WC predicts that MgZn₂O₃ (No. 5) (remark: doubtful: it includes the strain energy of another functional's geometry) has a formation enthalpy of -1.85 eV atom⁻¹. DFT (PBEsol) predicts that Na2TaNbO6 (R-3) (remark: doubtful: it includes the strain energy of another functional's geometry) has a formation enthalpy of -2.62 eV atom⁻¹. PET-OMAD-S (machine-learned potential) gives InGa₃ (No. 194) a formation enthalpy of 0.06 eV atom⁻¹. DFT-LDA predicts that rock-salt YSe (Fm-3m) has a formation enthalpy of -1.93 eV atom⁻¹. r2SCAN meta-GGA gives SiGe (I-4m2) a formation enthalpy of 0.44 eV atom⁻¹. DFT (PBE) gives MgPt (No. 198) (remark: doubtful: it includes the strain energy of another functional's geometry) a formation enthalpy of -0.62 eV atom⁻¹. Experimentally, MgPt (P213) has a formation enthalpy of -157 kJ/mol (give or take 0.022, at 298 K, by solution calorimetry). r²SCAN+D4 gives Cd₄As₂Se (No. 187) (remark: doubtful: it includes the strain energy of another functional's geometry) a formation enthalpy of -0.22 eV atom⁻¹. DFT (PBE) gives NbSi₃C₄ (No. 156) a formation enthalpy of -0.11 eV atom⁻¹. DFT (PBEsol) predicts that TiGe (No. 194) has a formation enthalpy of -0.45 eV atom⁻¹. DFT (PBE) gives AuCdSn8 (C222) (remark: doubtful: it includes the strain energy of another functional's geometry) a formation enthalpy of 0.02 eV atom⁻¹. revTPSS predicts that ScBiFe₂O₆ (No. 146) (remark: doubtful: it includes the strain energy of another functional's geometry) has a formation enthalpy of -1.79 eV atom⁻¹. PET-MAD-S 1.6 (machine-learned potential) gives Zn₂SeTe (No. 156) a formation enthalpy of -0.70 eV atom⁻¹. PET-OMat-S (machine-learned potential) gives FePtNi2 (P-3m1) a formation enthalpy of -0.03 eV atom⁻¹. optB86b-vdW gives H4FeNiO4 (P2/m) (remark: doubtful: it includes the strain energy of another functional's geometry) a formation enthalpy of -0.93 eV atom⁻¹. DFT (PBEsol) gives Au₂Ag₃Pd₃In₂ (No. 6) (Pm-ordered, unlike-pair fraction 58%) a formation enthalpy of -0.08 eV atom⁻¹. DFT-LDA predicts that YBiO₂Te (No. 107) (remark: doubtful: it includes the strain energy of another functional's geometry) has a formation enthalpy of -2.14 eV atom⁻¹. DFT (PBEsol) predicts that Mg₄ZnO₅ (No. 166) has a formation enthalpy of -2.54 eV atom⁻¹. MACE-MPA-0 (machine-learned potential) predicts that Ga₃P₂As (No. 9) has a formation enthalpy of -0.41 eV atom⁻¹. PET-OMAD-S (machine-learned potential) predicts that a freestanding sheet of SnGeSb₄Te₈ has a formation enthalpy of -0.12 eV atom⁻¹. revPBE predicts that MgCdPbGeO₆ (No. 146) (remark: doubtful: it includes the strain energy of another functional's geometry) has a formation enthalpy of -1.29 eV atom⁻¹. MACE-MPA-0 (machine-learned potential) predicts that Hg₅SeTe₄ (No. 160) has a formation enthalpy of -0.19 eV atom⁻¹. MS2 predicts that AlIn₃P₄ (No. 215) has a formation enthalpy of -0.37 eV atom⁻¹. PET-MAD-S 1.6 (machine-learned potential) gives GaBP₂ (No. 46) a formation enthalpy of -0.26 eV atom⁻¹. PET-OMat-S (machine-learned potential) predicts that SnGeC12 (R3m) has a formation enthalpy of 0.85 eV atom⁻¹. MACE-MPA-0 (machine-learned potential) predicts that Zn₂ScAl₃O₈ (No. 166) has a formation enthalpy of -2.80 eV atom⁻¹. PBE+SOC predicts that Cs₂CdHgCl₆ (No. 225) has a formation enthalpy of -1.57 eV atom⁻¹. DFT (PBEsol) predicts that Hf₃Zr₂N₅ (No. 71) has a formation enthalpy of -1.98 eV atom⁻¹. r2SCAN meta-GGA predicts that Ba2CaZr3O9 (Cmmm) (remark: doubtful: it includes the strain energy of another functional's geometry) has a formation enthalpy of -3.53 eV atom⁻¹. DFT (PBE) gives VTaSi2 (Cmmm) a formation enthalpy of -0.24 eV atom⁻¹. PBE+D3 gives InGa₂AlSe₆ (No. 8) a formation enthalpy of -0.54 eV atom⁻¹. SCAN predicts that ZrPb₂O₆ (No. 21) (remark: doubtful: it includes the strain energy of another functional's geometry) has a formation enthalpy of -1.44 eV atom⁻¹. SevenNet-l3i5 (machine-learned potential) predicts that ZnIn₂HfO₆ (No. 187) has a formation enthalpy of -1.93 eV atom⁻¹.